With r2SCAN+rVV10, we obtain for HoAgS2 (P3m1) a volume of 22.7 Å³ per atom. In experiments on HoAgS2 (P21), the volume is 21.78 Å³/atom (diffraction).
Calculations on Ti₃NiZn₂ (P4/mmm) with r2SCAN+rVV10 yield a formation energy of -0.27 eV per atom.
With r²SCAN, we obtain for TiMnGe₂ (Pbam) a density of 6.95 g/cm³, an energy above competing phases of 36 meV/atom, a cohesive energy of 4.32 eV/atom and a states at Fermi level of 0.44 per eV per atom.
With r2SCAN+U, we obtain for Cu₂₃PdO₂₄ (P1̄) a net magnetic moment of 0.06 μB per atom.
With HSE06 with spin-orbit coupling, we obtain for bismuth diselenide (C2/m) an excess of the least direct gap over the band gap by HSE06 with spin-orbit coupling of 0.20 eV and a narrowing of HSE06's band gap by spin-orbit coupling of 0.54 eV.
Calculations on Cs2TeSe2 (Cmc21) with r2SCAN+rVV10 yield a formation energy of -1.04 eV per atom.
Calculations on Nd2Sn2O7 (Fd-3m) with r2SCAN0 (remark: 4f levels left out) yield a calculated least direct gap of 5.84 eV. Experimentally, Nd2Sn2O7 (Fd-3m) has a band gap of 3.5 eV (pyrochlore).
Calculations on Ag₁₃Zn₂ (C2/m) with r2SCAN+rVV10 yield a calculated band gap of 0.00 eV.
Calculations on the Bi₄GeTe₇(0001) surface (P3̄m1) with r2SCAN+rVV10 yield a surface energy of 0.16 J/m².
Calculations on a dilute Sb dopant in YZr₄N₆ (Cmcm) with r²SCAN yield a heat of solution of Sb of 3.15 eV, a heat of solution of Sb at saturation of 3.15 eV and a change of volume by one atom of Sb of 3.9 Å³.
With r²SCAN, we obtain for Li₂GeTeO₆ (R3) a volume of 10.4 Å³ per atom.
Calculations on SrIrBe (P4/nmm) with r2SCAN+rVV10 yield an elongation of the equilibrium shape of 1, a flatness of the equilibrium shape of 3.53, a share of the equilibrium shape on its main form of face of 54 %, a mean surface energy of the equilibrium shape of 0.735 J/m², a formation energy of a 5 nm particle of -0.233 eV per atom and a sphericity of the equilibrium shape of 0.73.